Comparing methods with experiment: band gap

LuAG (Lu3Al5O12). Calculations give 5.29 eV with r2SCAN meta-GGA, 7.39 eV with PBE0, 7.75 eV with r2SCAN0 and 6.64 eV with HSE06 hybrid DFT. In the lab it is 7.5 eV (optical gap, garnet, Ce3+-activated phosphor host).

YbPd2Ge2 (I4/mmm). Calculations give 0.00 eV with r2SCAN meta-GGA. Experiment gives 0 eV (a metal, no gap).

AgGaO2 (Pna21). Calculations give 0.23 eV with DFT (PBEsol), 0.23 eV with DFT-LDA, 1.57 eV with r2SCANh, 1.86 eV with HSE06 hybrid DFT, 0.71 eV with r2SCAN+rVV10, 0.28 eV with DFT (PBE), 0.72 eV with r2SCAN meta-GGA and 1.85 eV with mBJ. In the lab it is 2.19 eV (powder), 2.1 eV (β) and 2.18 eV (β, cristobalite structure).

V (Im-3m). Calculations give 0.00 eV with HSE12s+SOC, 0.00 eV with optB88-vdW, 0.00 eV with PW91, 0.00 eV with DFT-LDA, 0.00 eV with r2SCAN meta-GGA, 0.00 eV with HSE06 hybrid DFT, 0.00 eV with GW (G0W0@PBEsol) and 0.00 eV with vdW-DF-C09. Experiment gives 0 eV (a metal, no gap).